First-principles data

CrCuO<sub>6</sub>Sc<sub>2</sub> [C2/m]
functional: SOGGA
magnetic moment: 0.1 Bohr magnetons per atom

SiSe2 [P21/c]
functional: r²SCAN+D4
volume: 27 Å^3/atom
expt.: SiSe2 (Ibam): volume 28.28 Å³/atom (diffraction)

Bi<sub>2</sub>OS<sub>2</sub> [P4/nmm], [001]–[100] shear strain: +2.25%
functional: HSE06+D3
remark: without LO-TO splitting
highest Γ-point phonon frequency: 497 1/cm

FrLuS<sub>2</sub> [P6<sub>3</sub>/mmc]
functional: PBEsol
elastic stiffness c13: 26.35 GPa
elastic stiffness c33: 100.9 GPa
elastic stiffness c44: 26.59 GPa
polycrystalline Poisson's ratio ν (Hill average): 0.248
longitudinal sound velocity v<sub>l</sub> (polycrystalline): 3.504 km/s
v<sub>t</sub> (polycrystal): 2.028 km/s